Simulation summary

r²SCAN predicts that Cd2ZnGe [F-43m] has an average volume per atom of 19.8 Å3/atom. GGA-PBEsol gives wurtzite BeTe [P63mc] an average volume per atom of 22.1 Å3/atom. LDA predicts that B1 PbS has an average volume per atom of 24.9 Å3/atom. Measurements on PbS (Fm-3m) find a volume of 26.06 Å³/atom (250 K, diffraction). PBE+U gives cubic ZnTe [F-43m] an average volume per atom of 29.2 Å3/atom. Experiment gives it a volume of 28.08 Å³/atom (diffraction). PET-OMAD-S+D3(BJ) (machine-learned potential) predicts that CaZn2As2 [P-3m1] (at 2 GPa) has an average volume per atom of 18.9 Å3/atom. Measurements on CaZn2As2 (P-3m1) at ambient pressure find a volume of 21.03 Å³/atom (diffraction). r²SCAN predicts that RhPtRuAl3 [P4mm] has an average volume per atom of 13.5 Å3/atom. GGA-PBE gives cubic Hf₄CN₃ [Pm-3m] an average volume per atom of 11.9 Å3/atom. GGA-PBEsol predicts that trigonal CaHgZnTe₃ [P3m1] has an average volume per atom of 34.6 Å3/atom. GGA-PBE gives cubic C [Fd-3m] (at 8 GPa) an average volume per atom of 5.6 Å3/atom. In experiments on C (Fd-3m) at ambient pressure, the volume is 5.67 Å³/atom (293 K, diffraction). r²SCAN predicts that cubic LiPt₂ [Fd-3m] has an average volume per atom of 16.7 Å3/atom. In experiments on it, the volume is 18.29 Å³/atom (diffraction). GGA-PBEsol predicts that cubic In₃BP₄ [P-43m] has an average volume per atom of 21.2 Å3/atom. GGA-PBEsol gives rock-salt YSe an average volume per atom of 23.0 Å3/atom. When it is measured, the volume is 23.76 Å³/atom (diffraction). GGA-PBEsol gives nickeline (NiAs) [P63/mmc] an average volume per atom of 13.9 Å3/atom. In the lab, it shows a volume of 14.07 Å³/atom (diffraction). LDA gives B2 RuGa an average volume per atom of 13.1 Å3/atom. As measured, it has a volume of 13.64 Å³/atom (diffraction). LDA gives frankdicksonite (BaF₂) (at 4 GPa) an average volume per atom of 17.6 Å3/atom. Measurements on BaF2 (Fm-3m) at ambient pressure find a volume of 19.86 Å³/atom (diffraction). PET-MAD-S 1.6 (machine-learned potential) gives CdSnS2 [R3m] an average volume per atom of 29.3 Å3/atom. PET-MAD-S 1.6 (machine-learned potential) predicts that rhombohedral NaNCO [R3m] (at 2.5 GPa) has an average volume per atom of 12.9 Å3/atom. Measurements on NaNCO (R3m) at ambient pressure find a volume of 13.93 Å³/atom (diffraction). r²SCAN predicts that rhombohedral RbScS₂ [R-3m] has an average volume per atom of 24.4 Å3/atom. In the lab, it shows a volume of 23.98 Å³/atom (293 K, diffraction). MACE-MPA-0 (machine-learned potential) predicts that tetragonal ordered Ge₀.₇₅Si₀.₂₅ [P-4m2] (under biaxial strain of +3% in the (001) plane) has an average volume per atom of 23.1 Å3/atom. revPBE+D3 gives fluorite-type SrCl2 [Fm-3m] an average volume per atom of 29.6 Å3/atom. Experimentally, it has a volume of 28.23 Å³/atom (diffraction). AM05 gives cubic ZnS (at 3 GPa) an average volume per atom of 19.0 Å3/atom. Experimentally, ZnS (F-43m) at ambient pressure has a volume of 19.84 Å³/atom (diffraction). RPBE predicts that orthorhombic ordered In₀.₅Al₀.₅P₀.₅As₀.₅ [Pmm2] (under biaxial strain of -0.5% in the (001) plane) has an average volume per atom of 25.3 Å3/atom. GFN1-xTB (tight binding) predicts that InAl2P2As [I-4m2] (+1.5% biaxial strain in the (001) plane) has an average volume per atom of 23.0 Å3/atom. r²SCAN gives rock-salt PbSe [Fm-3m] (at 4 GPa) an average volume per atom of 27.6 Å3/atom. Measurements on PbSe (Fm-3m) at ambient pressure find a volume of 28.67 Å³/atom (298 K, diffraction). r²SCAN predicts that rhombohedral ordered W₀.₆₂₅Mo₀.₃₇₅ [R32] has an average volume per atom of 16.0 Å3/atom. WC gives AlB2-type ScB₂ an average volume per atom of 9.8 Å3/atom. When ScB2 (P6/mmm) is measured, the volume is 10.08 Å³/atom (diffraction). LDA gives α-cristobalite SiO2 [P41212] (at 1.5 GPa) an average volume per atom of 12.6 Å3/atom. As measured, SiO2 (P41212) at ambient pressure has a volume of 14.11 Å³/atom (10 K, diffraction). LDA predicts that hexagonal CaHg₂ [P6/mmm] has an average volume per atom of 23.3 Å3/atom. GGA-PBEsol gives cubic Laves phase LaAl₂ [Fd-3m] an average volume per atom of 21.8 Å3/atom. PBEsol+D3 predicts that trigonal In₂AlN₃ [P-3m1] has an average volume per atom of 11.2 Å3/atom. GGA-PBE gives zinc-blende CdS an average volume per atom of 25.9 Å3/atom. In experiments on it, the volume is 24.81 Å³/atom (diffraction). AM05 predicts that w-BN [P6₃mc] has an average volume per atom of 5.9 Å3/atom. Experimentally, BN (F-43m) has a volume of 5.91 Å³/atom (diffraction).